First-principles data

We ran HSE06 on a (010)-oriented ordered PbS0.6Te0.4 surface in R-3m (8.7 Å thick film) and found that its calculated E_g (direct) is 1.774 eV.
When a (11-20)-oriented TlSbTeO6 surface in P312 (7.9 Å thick film) is calculated with HISS, the calculated E_g (direct) is 3.976 eV.
When a (100)-oriented Ba4SbTe2Br surface in I4/mmm (6.9 Å thick film) is calculated with GW (G0W0 from r²SCAN), the calculated E_g (direct) is 2.702 eV.
We ran HSE06 on a (010)-oriented Sc2Ga3AlN6 surface in Cmmm (19.2 Å thick film) and found that its calculated E_g (direct) is 1.586 eV.
When the (010) surface of InGa4AlSb6 in Cm (13.1 Å film) is calculated with HISS+SOC, the calculated E_g (direct) is 1.614 eV.
We ran HSE06+D3 on ordered In0.5Ga0.5Se in Pmma and found that its calculated E_g (direct) is 1.498 eV and its hole conductivity effective mass (directional harmonic mean) is 0.326 m₀.
We ran PBEsol on a (100)-oriented SrAl2Te4 surface in P4/nbm (12.3 Å thick film) and found that its calculated E_g (direct) is 1.776 eV.
We ran r2SCAN on a (110) film of Pb3S2I2 (approximately 12 Å thick, indexed in the unit cell of the ordered structure) and found that its calculated E_g (direct) is 1.995 eV.
We ran vdW-DF3-opt1 on a (100)-oriented MgSeO4 surface in I-4 (5.4 Å thick film) and found that its calculated E_g (direct) is 3.802 eV.
We ran PBEsol on a (100)-oriented KAuCl2 surface in C2/m (12.2 Å thick film) and found that its calculated E_g (direct) is 3.745 eV.
We ran TM on a sheet of ordered SnS1.5Te0.5 in Pmc21 (1-layer) (remark: doubtful: the gap is so narrow that the bands may be crossed or inverted) and found that its calculated E_g (direct) is 0.201 eV.
When a (010)-oriented Cu2HgGeSTe3 surface in Cm (8.5 Å thick film) is calculated with r2SCAN, the calculated E_g (direct) is 1.206 eV.
When a (100)-oriented YTaO4 surface in Pmn21 (8.9 Å thick film) is calculated with HSE06, the calculated E_g (direct) is 4.648 eV. As measured, bulk YTaO4 (C2/c) has an optical gap of 5.0 eV (single crystal, absorption edge from Tauc plots of polarized transmittance).
When a (100)-oriented LaCN2F surface in Cmcm (5.8 Å thick film) is calculated with PBEsol, the calculated E_g (direct) is 3.019 eV.
When brookite TiO2 in Pbca is calculated with PBEsol, the calculated E_g (direct) is 2.338 eV. In the lab, TiO2 (Pbca) shows a band gap of 3.2 eV (brookite).
When a (010)-oriented SrCuBiS3 surface in P21/m (7.9 Å thick film) is calculated with HSE06, the calculated E_g (direct) is 2.155 eV.
We ran HSE03 on the (11-20) surface of Al5P2Sb3 in R3m (4.2 Å film) and found that its calculated E_g (direct) is 2.292 eV.
We ran HSE06 on ordered K0.5Li0.5Br in Cmcm and found that its calculated E_g (direct) is 5.562 eV.
When a (110)-oriented ordered Ga0.5Al0.5Sb surface in I-42d (13.0 Å thick film) is calculated with HISS+SOC, the calculated E_g (direct) is 1.654 eV.
We ran HISS on a sheet of ilmenite-type SnTiO3 (2-layer-thick film) and found that its calculated E_g (direct) is 2.997 eV.
When a (001)-oriented ordered PbS0.75Se0.25 surface in Pmmn (16.8 Å thick film) is calculated with HSE06, the calculated E_g (direct) is 1.479 eV.
We ran HSE06 on ordered AlAs0.6Sb0.4 in Imm2 and found that its calculated E_g (direct) is 1.337 eV.
When MgTe2 in Pnnm is calculated with r2SCAN, the calculated E_g (direct) is 1.065 eV.
When the (11-20) surface of MgCd4S5 in R3m (8.2 Å film) is calculated with r2SCAN, the calculated E_g (direct) is 2.353 eV.